DFT results

| formula | space group | case | functional | remark | highest zone-center phonon frequency [cm⁻¹] | experimental value |
|---|---|---|---|---|---|---|
| C1 Ta2 Zn1 | R3m | - | DFT-r2SCAN | without LO-TO splitting | 684 | - |
| Al1 Ga2 N2 Sb1 | P3m1 | - | MACE-MPA-0 (machine-learned potential) | without LO-TO splitting | 573 | - |
| Ni1 Ru1 Sn2 V2 | I-42d | - | DFT-r2SCAN | without LO-TO splitting | 281 | - |
| BaLaPd2P2 | P-3m1 | - | DFT-PBEsol | without LO-TO splitting | 291 | - |
| Y5N4 | R-3m | - | r2SCAN+D3(BJ) | without LO-TO splitting | 529 | - |
| PbHg4S4Se | R3m | - | DFT-PBEsol | without LO-TO splitting | 254 | - |
| Al2 Ba1 Bi2 O7 | R32 | biaxially strained by -1.5% in the (0001) plane | DFT-r2SCAN | without LO-TO splitting | 930 | - |
| K1 O3 Ta1 | R-3 | - | DFT-r2SCAN | without LO-TO splitting | 791 | K1 O3 Ta1 (Pm-3m): highest zone-centre phonon 546 cm⁻¹ (single crystal, 300 K, hyper-Raman scattering) |
| Sc6O | P-31m | at 1 GPa | MACE-MPA-0 (machine-learned potential) | without LO-TO splitting | 384 | - |
| Ba2LaNbO6 | C2/m | - | DFT-PBEsol | without LO-TO splitting | 752 | - |
| Hg4 Mg2 Se5 Te1 | P3m1 | - | DFT-PBEsol | without LO-TO splitting | 279 | - |
| ordered Cd0.5Zn0.5Se | Pmn2_1 | - | DFT-r2SCAN | without LO-TO splitting | 212 | - |